Calculated properties

Compound	Space group	Case	Method	Theoretical smallest direct gap [eV]	experimental value
1T-PtS2	P-3m1	-	r²SCAN0	3.02	-
ZnAs2	P21/c	on the r2SCAN structure	CAM-B3LYP	3.29	band gap 0.9 eV (298 K)
zircon-type lutetium orthophosphate	I41/amd, #141	-	DFT-LDA	6.22	band gap 8.3 eV
KCu4AsS4	P21, #4	-	HSEsol	2.33	-
CuP2	P21/c	on the r2SCAN structure	CAM-B3LYP	4.32	-
CaB3O3(OH)5·4H2O	P21/c, #14	-	r²SCAN+D3	5.71	-
IrSe2 (iridium diselenide)	Pnma, #62	at the r²SCAN equilibrium geometry	G₀W₀@HSE06	1.00	-
CsPbI2Br	Pnma, #62	-	hybrid DFT (HSE06)	2.45	-
orthorhombic antimony triselenide	Pnma, #62	r2SCAN+rVV10 optimized structure	DD-RSH-CAM with spin-orbit coupling	1.28	smallest direct gap 1.17 eV (orthorhombic, 298 K)
CaSi2B2O8	Pnma, #62	-	r²SCANh	7.43	-
demicheleite-(Br) (bismuth sulfide bromide)	-	r2SCAN+rVV10 optimized structure	LC-ωPBE	7.32	BiSBr (Pnma): smallest direct gap 2.25 eV (nanostructure, optical absorption)
paraelectric antimony sulfide iodide	-	r2SCAN+rVV10 optimized structure	CAM-B3LYP	4.84	smallest direct gap 1.88 eV (paraelectric, along c, 298 K, E parallel to c, absorption edge)
K2Te (potassium telluride)	Fm-3m, #225	-	AM05	2.33	-
CdMoTeO6 (cadmium telluromolybdate)	P-421m, #113	r2SCAN+rVV10 optimized structure	PBE0	5.14	band gap 3.59 eV (tetragonal)
Li2SO4·H2O	P21, #4	at the r²SCAN equilibrium geometry	HLE17	7.45	-
scheelite-type potassium periodate	-	-	r²SCAN+D4	3.15	-
delafossite CuGaO2	R-3m	-	B3LYP	3.90	CuGaO2 (Pna21): band gap 1.47 eV (powder, diffuse reflectance absorption edge)
Bi4Ge3O12 (BGO)	I-43d, #220	-	PBE0	5.76	band gap 4.1 eV (eulytite, 298 K, approximate)
BaTiSi3O9	P-6c2, #188	-	AM05	3.30	-
Li2GeO3 (lithium metagermanate)	Cmc21, #36	-	hybrid DFT (HSE06)	5.77	optical gap 6.0 eV
melilite-type Sr2CdGe2OS6	-	-	DFT-LDA	2.38	band gap 3.13 eV (powder, 295 K, diffuse reflectance)
wolframite InTaO4	P2/c	on the r2SCAN structure	G₀W₀@r²SCAN, plus r²SCAN's shift by spin-orbit coupling	5.90	-
jamesonite Pb4FeSb6S14	-	-	r²SCAN0	3.07	-